{"compound": "Cu3AsSe3S", "space_group": "R3m, #160", "method": "HSE12s", "mean density of states in a window of roughly ±0.2 eV centred on E_F [states/eV per atom]": 0.118}
{"compound": "MgHgS2", "space_group": "I41/amd", "system": "on the lattice of MgCdS2", "method": "DFT-LDA", "mean density of states in a window of roughly ±0.2 eV centred on E_F [states/eV per atom]": 0.139}
{"compound": "TiHfIr2", "space_group": "P4/mmm", "system": "on the lattice of ScHfIr2", "method": "HSE", "mean density of states in a window of roughly ±0.2 eV centred on E_F [states/eV per atom]": 0.440, "avg. Fermi velocity v_F [10⁵ m/s]": 3.537}
{"compound": "cubic rhenium trioxide", "system": "under an applied pressure of 6 GPa", "method": "r²SCAN", "mean density of states in a window of roughly ±0.2 eV centred on E_F [states/eV per atom]": 0.203, "avg. Fermi velocity v_F [10⁵ m/s]": 9.301, "free-carrier plasma energy averaged over all directions [eV]": 5.991, "mean ρ_0 × λ over crystal directions [10⁻¹⁶ Ω m²]": 12.73, "experiment": "ReO3 (Pm-3m): plasma energy = 5.5 eV (by Drude analysis of optical data, on a bulk sample)"}